Simulation summary

monoclinic Ga₄B₃P₇ in Cm, +3% uniaxial strain along [001]; HSE06@PBE; computed band gap 1.34 eV
CaPbZrTiO6 in Pmm2; PBEsol; computed band gap 2.29 eV
tetragonal AlTaO₄ (aluminum orthotantalate) in P-4m2, on the lattice of ScTaO4; r2SCAN; mean distance to the nearest neighbour 1.935 Å; mean distance from the Al site to its 4 nearest neighbours 1.942 Å
rhombohedral Sn₂SSe in R-3m; HSE06 (remark: doubtful: the step to a band edge, which was taken from another method's bands, may not hold here); computed band gap 0.00 eV
trigonal WMoS₃Se in P3m1, +1.5% biaxial strain in the (0001) plane; PBE+D3(BJ); strain normal to the (0001) plane -0.509 %
ZrS₂ (zirconium disulphide), two-dimensional crystal, +4.8% uniaxial strain in its plane, at right angles to a shortest lattice vector; MACE-MPA-0 (machine-learned potential); lowest optical phonon at the zone centre (negative if imaginary) 134.8 cm⁻¹
tetragonal lead(II) titanate in P4mm, at 16 GPa; PBE; volume 11.6 Å³ per atom [observed: PbTiO3 (P4mm) at ambient pressure: volume 12.68 Å³/atom (298 K, diffraction)]
HfWN2 in P-3m1; PBE; density of states within about 0.2 eV of the Fermi level 0.211 states/eV per atom; mean Fermi velocity 4.269 10⁵ m/s
FeO in Fm-3m, +1.6% biaxial strain in the (111) plane; PBEsol; lattice constant a 4.255 Å; density 6.199 g/cm³; mean distance to the nearest neighbour 2.128 Å; shortest distance from Fe to its first shell of neighbours 2.128 Å; longest distance from Fe to its first shell of neighbours 2.128 Å; strain normal to the (111) plane -2.237 % [observed: unstrained FeO (cubic, Fm-3m): density 5700 kg/m³ (298 K); unstrained FeO (rock salt, Fm-3m): a = 4.299 Å (299 K)]
tetragonal HfZrO₄ (hafnium zirconate) in P-4m2; PBEsol; lattice constant a 3.569 Å; lattice constant c 5.154 Å; density 8.440 g/cm³; mean distance to the nearest neighbour 2.067 Å; shortest distance from Zr to its first shell of neighbours 2.073 Å; longest distance from Zr to its first shell of neighbours 2.073 Å
monoclinic NiFe in Cm, -1% biaxial strain in the (001) plane; PBE; lattice constant a 7.978 Å; lattice constant b 3.510 Å; lattice constant c 7.174 Å; density 8.461 g/cm³; mean distance to the nearest neighbour 2.483 Å; shortest distance from Fe to its first shell of neighbours 2.473 Å [observed: unstrained NiFe (tetrataenite, P4/mmm): density 8.28 g/cm³]
Hf2Zr3C5 in R-3m; PET-OMat-S (machine-learned potential); elastic constant C44 169.3 GPa; Poisson's ratio (Hill average) 0.210; longitudinal speed of sound in a polycrystal 7.018 km/s; transverse speed of sound in a polycrystal 4.251 km/s; elastic Debye temperature 597.3 K
monoclinic Cd₆ZnSeTe₆ in Cm; PBEsol; computed smallest direct gap 0.474 eV
tetragonal Fe₅CoPtNi in P4/mmm; PBEsol; computed band gap 0.00 eV
trigonal TaZrSe₃Te in P3m1, on the lattice of TaMoSe3Te; rev-vdW-DF2; mean distance to the nearest neighbour 2.650 Å; mean distance from the Zr site to its 6 nearest neighbours 2.653 Å
monoclinic Zr₂TiPdSi₄ in Pm; PBEsol; volume 16.1 Å³ per atom
YCr2Ge in Ama2; PBE; computed gap between filled and empty bands at the mesh's k-points, which can be wider than the band gap (0 if under 0.1 eV) 0.00 eV
orthorhombic stannous selenide in Pnma; MACE-MPA-0 (machine-learned potential) (remark: doubtful: it includes the strain energy of another functional's geometry); formation energy -0.44 eV per atom [observed: formation enthalpy -83.27 kJ/mol (298 K, Knudsen effusion mass spectrometry)]
Pt₃TeS₂Se₃, two-dimensional crystal, +1% biaxial strain in its plane; PBE0@PBE; ionization potential 6.50 eV
monoclinic InGaN₂ in Cm; revPBE+D3(BJ); mean electron effective mass 0.08 electron masses
tetragonal Ga₃As₂Bi in I-4m2; PET-OMAD-S+D3(BJ) (machine-learned potential) (remark: without LO-TO splitting); highest zone-center phonon frequency 250 cm⁻¹
tetragonal HfSi₅N₈ in I-4; PET-OMat-S+D3(BJ) (machine-learned potential); lowest optical phonon at the zone centre (negative if imaginary) 67.46 cm⁻¹
orthorhombic In₂Ga₂AlSb₅ in Imm2; PBE; bulk modulus 42 GPa
monoclinic PdPtCo₂O₄ in C2/m, +3% biaxial strain in the (100) plane; r2SCAN; density of states within about 0.2 eV of the Fermi level 0.125 states/eV per atom
TiS₂ (titanium disulphide), two-dimensional crystal; HSE06; electron affinity 5.45 eV
rhombohedral NiAgCu₄ in R-3m; vdW-DF-cx (remark: doubtful: it relaxed to a cell whose proportions differ from the given one's by over 8%); formation energy 0.62 eV per atom
trigonal NbAlN₂ in P-3m1, -2.4% biaxial strain in the (0001) plane; LDA; volume 9.0 Å³ per atom
K2Se in Fm-3m, on the lattice of K2Te; PBE; lowest optical phonon at the zone centre (negative if imaginary) 74.49 cm⁻¹; mean electronic relative permittivity 3.325; long-wavelength refractive index (mean over directions) 1.823; birefringence (extraordinary less ordinary index) 0.000
orthorhombic SnZrGe₂O₈ in Pmm2; LDA (remark: doubtful: it includes the strain energy of another functional's geometry); formation energy -2.21 eV per atom
trigonal AlInGa₂O₆ in P-3m1; vdW-DF; mean electron effective mass 0.22 electron masses
tetragonal MgTi₁₁Si₈ in P4/m; r2SCAN; density of states within about 0.4 eV of the Fermi level 0.683 states/eV per atom
delafossite AgTaN₂ in R-3m; PBE; lowest optical phonon at the zone centre (negative if imaginary) 50.38 cm⁻¹